First-principles data

We ran r2SCAN on monoclinic Zr$_3$TiCo$_4$Ge$_4$ (Pm) (+0.8% uniaxial strain along [100]) and found that its electronic DOS in a window of about ±0.4 eV centered on the Fermi energy is 0.682 states/eV per atom, its E$_{strain}$ is 0.563 meV/atom and its uniaxial stress (+ tensile, − compressive) is 1.661 GPa. We ran PET-OMAD-S (machine-learned potential) on monoclinic Sc$_3$AlN$_4$ (P2$_1$/m) and found that its formation energy from the elements is -1.86 eV/atom. We ran PET-OMat-S (machine-learned potential) on orthorhombic Cr$_4$AlGa (Cmmm) and found that its minimum optical phonon frequency ω$_{min}$ at the Γ point (imaginary modes negative) is 172.0 cm⁻¹. We ran OFR2 on cubic In$_3$S$_4$ (Fd$\bar{3}$m) and found that its atomic volume is 23.8 Å3/atom. Experiment gives it a volume of 22.02 Å³/atom (diffraction). When Ta$_7$Co$_6$ μ phase (+3% uniaxial strain along [0001]) is calculated with PBEsol, the calculated bandgap is 0.00 eV. We ran optPBE-vdW on orthorhombic MnGaAl$_3$ (Imma) (+1.5% biaxial strain in the (001) plane) and found that its total magnetic moment per atom is 0.12 μB/atom. When ZrSi7C3Ge5 (R3m) is calculated with PET-MAD-S 1.6 (machine-learned potential), the formation energy from the elements is 0.21 eV/atom. When CoNiAg2 (P-6m2) is calculated with HSE06 (remark: doubtful: the cell isn't fully relaxed), the calculated bandgap is 0.00 eV. When NaScSn2O6 (R3) is calculated with WC (remark: doubtful), the harmonic average of the effective mass of holes over crystal directions is 3.342 m0. We ran HSE06 on tetragonal Rh$_2$CoBi (I4/mmm) (remark: doubtful: it relaxed to a cell whose proportions differ from the given one's by over 8%; without LO-TO splitting) and found that its ω$_{max}$(Γ) is 192 cm⁻¹. When monoclinic Ag$_4$AuIn$_3$ (P2/m) is calculated with PBEsol, the formation energy from the elements is -0.06 eV/atom. We ran HSE06+D3 on rhombohedral As$_2$S$_2$Se (R$\bar{3}$m) (+0.75% biaxial strain in the (0001) plane) and found that its ε$_⊥$ (normal to the (0001) plane) is -0.619 %.